Simulation summary

[r²SCAN] indium(II) selenide (R3m, No. 160), two-dimensional crystal, 1L nanosheet: VBM depth below vacuum = 6.31 eV
[BLYP] IrNiCuAl₃ (P4mm, No. 99), (110) face, 4.2 Å slab: electronic density of states near the Fermi level (within about 0.2 eV) = 0.478 states/eV per atom
[WC] Ge₂Y₂Te₅ (P3̄m1, No. 164), neutral Te vacancy (V_Te) (next to 3 Ge and 3 Y), 36-atom simulation cell (remark: doubtful): computed maximum gap around the Fermi energy = 0.685 eV
[r²SCAN] TaNb2N3 (P-6m2), (11-20) surface, 4.4 Å film: electronic density of states near the Fermi level (within about 0.2 eV) = 0.793 states/eV per atom
[RPBE] PdPtSbSn (P3m1, No. 156) (remark: doubtful: it includes the strain energy of another functional's geometry): ΔH_f = -0.44 eV atom⁻¹
[PBE+D4] Ag, (0001) film, about 7 Å thick, with In for the outermost Ag (remark: doubtful): electronic density of states near the Fermi level (within about 0.2 eV) = 0.304 states/eV per atom
[GGA-PBEsol] tantalum(III) nitride (P6̄m2, No. 187), at a (0001) biaxial strain of -2.4%: cell length a = 2.854 Å, lattice parameter c = 2.899 Å [measured: unstrained TaN (B_h, P-6m2): a = 2.936, c = 2.885 Å]
[r²SCAN] Ga5As4Sb (Cm): cell length a = 13.50 Å, b-axis length = 4.079 Å, lattice parameter c = 9.975 Å
[r2SCAN+rVV10] Mo (R-3m): computed electronic band gap = 0.00 eV [measured: Mo (Im-3m): band gap = 0 eV (a metal, no gap)]
[GGA-PBE] germanium, (111) face, 13.3-Å-thick slab passivated with hydrogen: nucleus-to-nucleus film thickness excluding hydrogen atoms = 10.67 Å, minimum pair distance r_min (H atoms omitted) = 2.479 Å
[GGA-PBEsol] Si2CGe (P-4m2), (100) surface, 12.2 Å film: mean nearest-neighbour (NN) spacing = 2.058 Å, vertical distance between the film's topmost and bottommost nuclei = 12.06 Å, min. internuclear distance = 1.836 Å
[HSE] GeSb2Te4 (R3m), sheet, 2 layers (remark: doubtful): VBM depth below vacuum = 4.18 eV
[PBEsol+D3] B1 magnesium selenide, (110) face, 3.9 Å slab: E_surf = 0.81 J m-2
[EAM (force field)] Ni₂Cu₃ (C2/m, No. 12): arithmetic mean of the Voigt and Reuss shear moduli = 69.23 GPa, Young's modulus (Voigt–Reuss–Hill average) = 176.3 GPa, polycrystalline Poisson's ratio ν (Hill average) = 0.274, v_L (polycrystal) = 4.986 km s⁻¹, polycrystalline transverse sound velocity = 2.784 km s⁻¹, Debye temperature from elastic constants = 409.4 K
[r²SCAN] CrFeNi4S8 (F-43m): electronic density of states near the Fermi level (within about 0.4 eV) = 0.603 states/eV per atom
[PET-OMat-S (machine-learned potential)] TaNbVC₂N (Pm, No. 6): ΔH_f = -0.38 eV atom⁻¹
[GGA-PBE] CsKPdBr₄ (Pmmm, No. 47), neutral K vacancy (V_K), 28-atom simulation cell: cell spin magnetic moment = 0.989 Bohr magnetons, maximum local spin moment = 0.116 Bohr magnetons
[GGA-PBE] InCu₃O₂ (R3̄m, No. 166), Cu-site Mn (Mn_Cu), 1 in every 12 substituted: energy of substitution = -0.21 eV
[GGA-PBEsol] CuAl2-type Zr₂Fe: electronic density of states near the Fermi level (within about 0.2 eV) = 1.008 states/eV per atom
[GGA-PBEsol] SnSiGe₂O₈ (Pmmm, No. 47): ρ_calc = 5.941 g/cm3, mean nearest-neighbour (NN) spacing = 1.870 Å, cell length a = 2.922 Å, b-axis length = 6.337 Å, lattice parameter c = 6.342 Å, average distance from Si to its 6 nearest neighbors = 1.872 Å
[r²SCAN] Cu₂GaAlO₄ (Pnnm, No. 58): electron band mass = 0.55 m_e
[HSEsol] wurtzite AlAs (P63mc), neutral Al vacancy, 72-atom cell: computed maximum gap around the Fermi energy = 1.314 eV, maximum local spin moment = 0.301 Bohr magnetons [measured: undoped AlAs (F-43m): band gap = 2.23 eV (4 K)]
[r²SCAN] CaCu5-type lanthanum pentanickel, neutral La vacancy (V_La), 36-atom simulation cell (remark: doubtful): cell spin magnetic moment = 14.18 Bohr magnetons
[GGA-PBE] WZr₂TiN₄ (P4/mmm, No. 123): cell length a = 4.453 Å, lattice parameter c = 4.456 Å, ρ_calc = 8.837 g/cm3, mean nearest-neighbour (NN) spacing = 2.226 Å, average distance from W to its 6 nearest neighbors = 2.227 Å
[HSE] marcasite-type OsP2 (Pnnm), (010) surface, 8.8 Å film: VBM depth below vacuum = 5.68 eV
[GGA-PBEsol] SnGe (P3m1, No. 156), neutral interstitial Cu atom (Cuᵢ), 24-atom simulation cell: displacement d_max of the most displaced host atom = 0.051 Å
[GGA-PBEsol] HfTiN (Cmmm, No. 65), (100) face, 10.4 Å slab: E_surf = 2.30 J m-2
[GGA-PBE] Ru₂CoNiSi₈ (C2/m, No. 12): ΔH_f = -0.37 eV atom⁻¹
[GGA-PBEsol] HfWO₄, film with its surfaces parallel to the (010) planes, thickness ≈ 10 Å, indexed as {110} in the underlying tetragonal cell: cell length a = 3.023 Å, b-axis length = 6.766 Å, mean nearest-neighbour (NN) spacing = 1.983 Å, thickness between the outermost atoms = 9.477 Å
[vdW-DF-cx] ZrTiN₂ (P6̄m2, No. 187), (112̄0) face, 9.1 Å slab: work function φ = 3.07 eV
[GGA-PBEsol] calcite-type ScBO3 (R-3c): computed maximum gap around the Fermi energy = 4.027 eV, computed electronic gap between occupied and empty levels = 4.027 eV
[r²SCAN] Al₂In₂BP₅ (Cm, No. 8), (010) face, 3.8 Å slab: electron affinity = 3.74 eV